First-principles data

r2SCAN meta-GGA run on Rh5 Ru4 (R-3m, no. 166) finished: volume = 13.6 Å³/atom
r2SCAN meta-GGA run on Bi2 K4 O5 (P-1, no. 2) finished: density = 4.79 g/cm³, energy above competing phases = 3 meV/atom, cohesive energy = 3.52 eV/atom
r2SCAN, with independent particles run on Ga2 Mg4 Nd1 (P42/mnm, no. 136) finished: film's extinction coefficient k at 365 nm = 3.25, film's refractive index n at 365 nm = 1.90
HSE06 hybrid DFT run on As1 P1 Si1 Zn1 (I212121, no. 24), temperature: 300 finished: lattice thermal conductivity in its best direction at 300 K by the Boltzmann equation in HSE06 = 20.10 W/(m K), mean lattice thermal conductivity with one isotope of each element at 300 K by the Boltzmann equation in HSE06 = 20.38 W/(m K), share of the heat-carrying phonons' scattering that is by four-phonon collisions at 300 K by the Boltzmann equation in HSE06 = 6.9 %, free path beyond which half of the heat is carried at 300 K by the Boltzmann equation in HSE06 = 336.3 nm, lattice thermal conductivity along a at 300 K by the Boltzmann equation in HSE06 = 20.10 W/(m K), lattice thermal conductivity along b at 300 K by the Boltzmann equation in HSE06 = 19.93 W/(m K)
r2SCAN+rVV10 run on cubic Na3PSe4 (I-43m, no. 217) finished: volume = 23.8 Å³/atom
Boltzmann equation in r2SCAN run on Cd5 Li2 O5 (Amm2, no. 38), temperature: 300 finished: mean width of the phonons, as a share of their frequency, at 300 K by the Boltzmann equation in r2SCAN = 4.21 %, share of the lattice thermal conductivity that is tunnelling between modes at 300 K by the Boltzmann equation in r2SCAN = 7.01 %
Boltzmann equation in r2SCAN, with V's mass set to 74.9 run on gurimite (Ba3V2O8), temperature: 300, mass of: V, mass: 74.9 finished: share of the lattice thermal conductivity that is tunnelling between modes at 300 K by the Boltzmann equation in r2SCAN, with one element's mass changed = 34.00 %, share of the heat-carrying phonons' scattering that is by four-phonon collisions at 300 K by the Boltzmann equation in r2SCAN, with one element's mass changed = 38.0 %, free path beyond which half of the heat is carried at 300 K by the Boltzmann equation in r2SCAN, with one element's mass changed = 2.3 nm, lattice thermal conductivity along a at 300 K by the Boltzmann equation in r2SCAN, with one element's mass changed = 0.98 W/(m K), lattice thermal conductivity along b at 300 K by the Boltzmann equation in r2SCAN, with one element's mass changed = 0.98 W/(m K), lattice thermal conductivity along c at 300 K by the Boltzmann equation in r2SCAN, with one element's mass changed = 1.07 W/(m K)
AMSET without the carriers' screening of phonons (r2SCAN's bands fitted to HSE06's, with spin-orbit coupling) run on α-Mg2V2O7 (P21/c) finished: share of polar phonons in the pure crystal's scattering of electrons at 900 K = 96 %, ratio of the best axis's peak power factor with electrons at 900 K by AMSET to the worst axis's at that doping = 1.7, peak power factor with electrons at 900 K by AMSET along the best axis = 0.2 μW/(cm K²), conductivity with 10¹⁹ electrons per cm³ at 900 K by AMSET = 0.00 S/cm, mobility with 10¹⁹ electrons per cm³ at 900 K by AMSET = 0.0 cm²/(V s)
r2SCAN+rVV10 run on I1 Sb1 Te1 (C2/m, no. 12) finished: volume = 35.7 Å³/atom; vs observed: volume = 34.63 Å³/atom (diffraction)
r2SCAN meta-GGA run on Cu2 O3 Ti1 (Cmc21, no. 36) finished: net magnetic moment = 0.00 μB/atom
r2SCAN meta-GGA run on Cu3 Zr4 (107) (I4/mmm, no. 139) finished: surface energy = 1.69 J/m2
r2SCAN+rVV10 run on Ag1 P1 S1 (Pnma, no. 62) finished: formation energy = -0.15 eV/atom